r²SCAN gives IrNiGeSi [P2₁/m] a N(E) within ~0.2 eV of EF of 0.259 states/eV per atom.
GGA-PBE predicts that Hg₂O [Pn3̄m] (remark: doubtful) has a N(E) within ~0.2 eV of EF of 0.325 states/eV per atom.
GGA-PBEsol gives Y₃AlP₄ [Pm3̄m] a N(E) within ~0.2 eV of EF of 0.194 states/eV per atom, a modulus of rigidity (Hill average) of 52.87 GPa, an aggregate Young's modulus Y (VRH) of 132.1 GPa, an elastic stiffness constant C11 of 205.8 GPa, an elastic stiffness constant C12 of 28.57 GPa and an elastic stiffness constant C44 of 36.91 GPa.
LDA+SOC gives Pt [Fm-3m] a N(E) within ~0.2 eV of EF of 1.533 states/eV per atom and an average band velocity magnitude at EF of 4.228 10⁵ m/s.
r²SCAN predicts that Ti₂PdNiSi₄ [Pm] (pressure: 1.5 GPa) has a N(E) within ~0.2 eV of EF of 0.385 states/eV per atom.
GGA-PBEsol gives ZrTiSi₂ [Pmc2₁] (uniaxial strain ε = -1% along [001]) a N(E) within ~0.2 eV of EF of 0.291 states/eV per atom, an E(ε) − E(0) of 0.879 meV/atom and a uniaxial stress σ (positive in tension) of -1.775 GPa.
GGA-PBEsol predicts that face-centered cubic Co has a N(E) within ~0.2 eV of EF of 1.145 states/eV per atom, an average band velocity magnitude at EF of 3.726 10⁵ m/s, a near-EF spin polarization of -73.60 %, a modulus of rigidity (Hill average) of 118.5 GPa, an aggregate Young's modulus Y (VRH) of 306.9 GPa and an elastic stiffness constant C11 of 343.1 GPa. When it is measured, the Young's modulus is 199.7 GPa (β (fcc), 298 K) and the C11 is 225 GPa (298 K). When Co (P63/mmc) is measured, the shear modulus is 80 GPa (298 K).
r²SCAN predicts that CoAg₃ [Pmmm] has a N(E) within ~0.2 eV of EF of 0.494 states/eV per atom, a near-EF spin polarization of -46.44 % and a largest single-site spin moment (m_max) of 2.077 μ_B.